Computed values

Calculations on O1 Sn1 [#29] with MACE-MPA-0 (machine-learned potential) (remark: doubtful: it includes the strain energy of another functional's geometry) yield an energy of formation of -1.38 eV/atom. In the lab, O1 Sn1 (P4/nmm) shows a formation enthalpy of -68.4 kcal/mol (single crystal, 298 K). With HSE06, we obtain for Au2 In1 Sn1 [#225] (remark: doubtful: it includes the strain energy of another functional's geometry) an energy of formation of 0.01 eV/atom. Calculations on Au2 Mn1 [#139] with RPA@PBEsol (remark: doubtful: it includes the strain energy of another functional's geometry) yield an energy of formation of -0.26 eV/atom. Calculations on Cl5 Cs1 Mg1 Rb2 [#71] with PET-OMat-S (machine-learned potential) yield an energy of formation of -2.10 eV/atom. With PBEsol, we obtain for Rb3InI4 [Cmmm] an energy of formation of -1.36 eV/atom. With r2SCAN, we obtain for C4 Ti1 V4 [#87] an energy of formation of -0.74 eV/atom. With r2SCAN, we obtain for Sc2 Si1 [#63] an energy of formation of -0.65 eV/atom. Calculations on As1 Ba1 O8 P1 Zr1 [#8] with PBEsol yield an energy of formation of -2.57 eV/atom. Calculations on Co4 Ga1 In1 Y4 [#12] with HSE06 (remark: doubtful: it relaxed to a cell whose proportions differ from the given one's by over 8%) yield an energy of formation of -0.37 eV/atom. Calculations on La1 O8 Ta2 Y1 [#3] with r2SCAN yield an energy of formation of -3.53 eV/atom. With PET-MAD-S 1.6 (machine-learned potential), we obtain for Al1 La2 Si2 [#71] an energy of formation of -0.73 eV/atom. With rev-vdW-DF2, we obtain for Ca1 Ge1 H1 Ni1 [#129] (remark: doubtful: it includes the strain energy of another functional's geometry) an energy of formation of -0.57 eV/atom. With vdW-DF-C09, we obtain for Au1 Sn1 [#62] (remark: doubtful: it relaxed to a cell whose proportions differ from the given one's by over 8%) an energy of formation of -0.14 eV/atom. In experiments on Au1 Sn1 (P63/mmc), the formation enthalpy is -30.5 kJ/mol (at 273 K, by metal solution calorimetry). With MS2, we obtain for B1 Ga2 Ru2 Y1 [#123] an energy of formation of -0.61 eV/atom. Calculations on Na2 Se4 Sn1 Zr1 [#10] with optB86b-vdW (remark: doubtful: it includes the strain energy of another functional's geometry) yield an energy of formation of -1.11 eV/atom. Calculations on WNi3MgZn [I4/mmm] with MS-B86bl yield an energy of formation of -0.11 eV/atom. Calculations on Ir2 O6 Sr1 [#162] with r2SCAN (remark: doubtful) yield an energy of formation of -1.39 eV/atom. With PBEsol, we obtain for Au1 Mg1 Sc2 [#225] an energy of formation of -0.42 eV/atom. Calculations on Ag1 Ba2 F8 La1 [#139] with r2SCAN yield an energy of formation of -3.75 eV/atom. With r2SCAN, we obtain for Ag1 Ca2 N1 Sr1 [#123] an energy of formation of -0.56 eV/atom. With SOGGA, we obtain for As3 In5 O1 S2 [#25] an energy of formation of -0.39 eV/atom. With PBEsol, we obtain for Au1 In3 Sb2 Te2 [#115] an energy of formation of -0.11 eV/atom. With r2SCAN, we obtain for Mg2 S3 Te1 Zn2 [#8] an energy of formation of -1.14 eV/atom. With PBEsol, we obtain for MgK2ZnH4F2 [I4/mmm] an energy of formation of -1.10 eV/atom.